With PBEsol, we obtain for Sn3GeSe4 (R3m) a lowest ω_opt(Γ) (< 0 if imaginary) of 44.25 1/cm. With LAK, we obtain for Hf5Pd2 (I4/mmm) (remark: doubtful: it includes the strain energy of another functional's geometry) a ΔH_f of -0.24 eV/atom. With r²SCAN, we obtain for Ta6CrOsRu4 (Immm) a distance from ruthenium to the furthest atom in its first coordination sphere of 3.213 Å. Calculations on InSnO3 (P-31m) with vdW-DF3-opt1 yield a hole effective mass (harmonic mean over directions) of 0.792 m_e. Calculations on C8H6F4 (P-1) with rVV10 (remark: doubtful) yield a m_e* of 2.39 m_e. With PET-OMAD-S (machine-learned potential), we obtain for CuNb2Sb3 (P-4m2) a Hill shear modulus of 69.76 GPa, a Hill-averaged Young's modulus of 176.6 GPa, a C11 of 179.0 GPa, a C12 of 112.1 GPa, a C13 of 80.70 GPa and a C33 of 226.2 GPa. Experiment gives GaTe0.5Se0.5 (alloy, monoclinic, C2/m) a band gap of 1.8 eV (nanostructure, photoluminescence). Calculations on ordered GaTe0.5Se0.5 (P-6m2) with rSCAN yield a calculated E_gap of 0.64 eV. With HSE06, we obtain for CoSn4 (P4/nbm) ((001)-plane biaxial strain: +1%) a direction-averaged in-plane stress σ_ip (positive for tension) of 2.002 GPa. With PBEsol, we obtain for Al7P2As3Sb2 (Cm) a hole effective mass (harmonic mean over directions) of 0.303 m_e. With PBEsol, we obtain for LiCo3C (Pm-3m) a bulk modulus B_0 of 203 GPa. Measurements on unstrained ZrO2 (monoclinic, P21/c) find a smallest direct gap of 5.3 eV (electron energy loss spectroscopy). Calculations on zirconia (P3_121) (cell parameters taken from TiO2) with HSEsol yield a calculated minimum vertical band gap of 6.435 eV. Calculations on ordered K2MgSn0.5Si0.5 (Amm2) with LAK yield a cell volume per atom of 36.7 A^3/atom. With r²SCAN, we obtain for ordered In0.125Al0.875As0.875P0.125 (Cm) ((100)-plane biaxial strain: +3%) (remark: doubtful) a m_e* of 0.34 m_e. With r²SCAN, we obtain for ZrAlFe3Co (R3m) (remark: not the ground state; doubtful) a calculated E_gap of 0.00 eV. Calculations on V2MoO8 (Cmm2) (-0.75% uniaxial strain along [100]) with r²SCAN yield a m_e* of 1.06 m_e. Calculations on ordered In0.75Ga0.25As0.75P0.25 (P4/mmm) ((001)-plane biaxial strain: +2.4%) with PBEsol yield a cell volume per atom of 21.9 A^3/atom. With HSE06, we obtain for Sn2Te (Cmcm) (remark: doubtful: it includes the strain energy of another functional's geometry) a ΔH_f of -0.06 eV/atom. Measurements on LaAl2 (Fd-3m) find a Debye temperature of 352 K (calorimetric, low-temperature heat capacity). With LDA, we obtain for cubic Laves phase lanthanum dialuminide (Fd-3m) a polycrystalline Poisson's ratio ν (Hill average) of 0.242, a longitudinal sound velocity v_l (polycrystalline) of 5.234 km s⁻¹, a transverse wave speed c_T in a polycrystalline solid of 3.054 km s⁻¹ and a Debye characteristic temperature from elastic data of 363.7 K. Calculations on Rh2ZnPdBi8 (Cmmm) with r²SCAN yield a calculated E_gap of 0.00 eV. Calculations on Ca2Pd3AgGa4 (P-4m2) with TM (remark: doubtful: it includes the strain energy of another functional's geometry) yield a ΔH_f of -0.56 eV/atom. With r²SCAN, we obtain for Co2Pt2NiAl5 (Amm2) (+2.4% [010] uniaxial strain, lateral dimensions fixed) a magnetic moment of 0.19 μB per atom. With r2SCAN+D3(BJ), we obtain for C16H4F6P2S2 (P-1) a cell volume per atom of 12.3 A^3/atom. Calculations on Co9Cu5 (Amm2) with PBEsol yield a density of states N(E) averaged over approximately E_F ± 0.4 eV of 0.956 states/eV per atom, a spin polarization near the Fermi level of -61.02 % and a maximum local spin moment of 1.584 μB. Calculations on CaCoGe (P4/nmm) (external pressure of 6 GPa) with PET-OMAD-S (machine-learned potential) yield a bulk modulus B_0 of 95 GPa. With r2SCAN+D3(BJ), we obtain for LiAuH2 (R-3m) a m_e* of 0.12 m_e. Calculations on ordered Ba0.5Sr0.5HfO3 (Fm-3m) with r2SCAN+rVV10 yield a ΔH_f of -3.70 eV/atom. Experimentally, MnPd2Ga (L21, Fm-3m) has a formation enthalpy of -218 kJ/mol, or -0.565 eV/atom. With MACE-MPA-0 (machine-learned potential), we obtain for MnPd2Ga (I4/mmm) a ΔH_f of -0.50 eV/atom. Calculations on Hf3ZrO8 (Amm2) (+3% biaxial strain in the (001) plane, other dimensions held) with evGW0@r2SCAN yield a calculated E_gap of 5.85 eV. Calculations on Y2Pt4PbGa (P-3m1) with PET-OMat-S (machine-learned potential) yield a Hill shear modulus of 32.27 GPa, a Hill-averaged Young's modulus of 88.33 GPa, a C11 of 171.1 GPa, a C12 of 119.8 GPa, a C13 of 83.06 GPa and a C33 of 126.0 GPa. Calculations on Mn2Fe3Pt2Ni (Pmm2) with r2SCAN+rVV10 (remark: not the ground state) yield a magnetic moment of 2.34 μB per atom. Calculations on C2H2N6O4 (P2_1/c) (external pressure of 2 GPa) with r2SCAN+rVV10 yield a calculated E_gap of 3.32 eV. With r²SCAN, we obtain for RbLiHgTe2 (I-4m2) (remark: doubtful) an ε_∞ (isotropic average) of 6.659 and a mean long-wavelength refractive index of 2.580.